Computed values

[DFT (r2SCAN)] SrPd2Ga3 (No. 63): density = 7.35 g/cm³, energy above competing phases = 28 meV/atom, cohesive energy = 3.77 eV/atom, states at Fermi level = 0.43 per eV per atom
[DFT (r2SCAN)] La4Rh7Bi6 (No. 229): volume = 22.6 Å³ per atom
[r2SCAN+U+rVV10] Ba3VO5 (No. 140), (301)-oriented surface (remark: may be polar): surface energy = 0.89 J/m²
[hybrid DFT (HSE06)] Sr4V4O11 (No. 6): net magnetic moment = 0.00 μB per atom
[DFT (r2SCAN)] Ni3Sn-type GdAl3, (0001)-oriented surface: surface energy = 1.39 J/m²
[DFT (r2SCAN)] BaNi2Al3 (No. 63): formation energy = -0.50 eV per atom
[DFT (r2SCAN)] Sc5Pt2Sb (No. 140): net magnetic moment = 0.00 μB per atom
[DFT (PBEsol)] ZrTi5C3 (No. 12): net magnetic moment = 0.00 μB per atom
[DFT (r2SCAN)] orthorhombic perovskite thulium nickelate (remark: 4f moments left out): largest atomic moment = 1.32 μB, magnetisation = 0.23 T, lead of parallel spins over the best other order = 12 meV per magnetic atom
[DFT (r2SCAN)] MgPd8H6 (No. 2), (2-10)-oriented surface: work function = 5.09 eV
[an optimally tuned hybrid (PBE-based, with a spin-orbit correction)] Al2TeS2 (No. 109): theoretical excess of the least direct gap over the band gap, by the optimally tuned hybrid = 0.03 eV
[DFT (r2SCAN)] Ni2Si3 (P63/mmc), interstitial B (remark: with one Ni atom pushed out of its site): volume that one added B atom takes up = 4.8 Å³
[DFT (r2SCAN)] PdAl31O48 (No. 146) (remark: the magnetic order is undecided): largest atomic moment = 0.56 μB, magnetisation = 0.02 T, lead of parallel spins over the best other order = 0.0 meV per magnetic atom
[r2SCAN+rVV10] La2Ni2I (No. 12): theoretical band gap = 0.00 eV
[DFT (r2SCAN)] SrO2 (Immm): volume = 15.2 Å³ per atom [expt.: SrO2 (I4/mmm): volume 13.76 Å³/atom (diffraction)]
[DFT (r2SCAN)] ScZr2Co (No. 62), (011)-oriented surface, treated as non-magnetic: work function = 3.36 eV
[RPBE] BiNiSe (P213), (100) surface: adsorption energy of CO by RPBE = -0.76 eV, adsorption energy of COOH by RPBE = -0.03 eV, adsorption energy of CO less that of COOH by RPBE = -0.72 eV
[the study of adsorption in HSE06 (starting from r2SCAN's structures)] Ga2SiS (No. 122), (110)-oriented surface: adsorption energy of CO by HSE06 = -0.22 eV
[DFT (r2SCAN)] PrFe4B4 (No. 86): bulk modulus = 156 GPa
[DFT (r2SCAN)] ordered ZnSiSb0.5P1.5 (No. 5), (001)-oriented surface: ionization potential = 5.01 eV
[DFT (r2SCAN)] V36Rh17IrC18 (No. 187): volume = 11.4 Å³ per atom
[DFT (r2SCAN)] Nb2S3 (P21/m) (remark: the magnetic order is undecided): largest atomic moment = 0.09 μB, magnetisation = 0.02 T, size of the spin polarisation at Fermi level = 34 %, lead of parallel spins over the best other order = 1 meV per magnetic atom
[r2SCAN+rVV10] AgZn2InTe4 (No. 121), (110)-oriented surface: surface energy = 0.41 J/m²
[r2SCAN+rVV10] C4S2F12 (No. 14), (101)-oriented surface: surface energy = 0.11 J/m²
[r2SCAN, with a core hole] In2(CN2)3 (No. 167), element: N: mean N 1s binding energy with a core hole = 396.55 eV, range of the N 1s binding energies over the sites = 0.00 eV
[r2SCAN+D4] AgBi3 (Imm2), (021) surface: surface energy = 0.42 J/m²
[hybrid DFT (HSE06)] Pb15MgZr16O48 (No. 44): formation energy = -2.56 eV per atom
[r2SCAN+rVV10] PbGe2I6 (No. 162): net magnetic moment = 0.00 μB per atom
[DFT (r2SCAN)] NiIr16Si15 (No. 8) (remark: the magnetic order is undecided): net magnetic moment = 0.04 μB per atom
[r2SCAN+rVV10] HoAgSe2 (P212121), neutral Ag vacancy, Ag-rich: formation energy = 0.54 eV
[DFT (r2SCAN)] LiHf3As4 (Pm-3m): bulk modulus = 114 GPa
[r2SCAN+rVV10] La2Ni2Ir (No. 71): density = 10.07 g/cm³, energy above competing phases = 23 meV/atom, cohesive energy = 5.63 eV/atom, states at Fermi level = 0.91 per eV per atom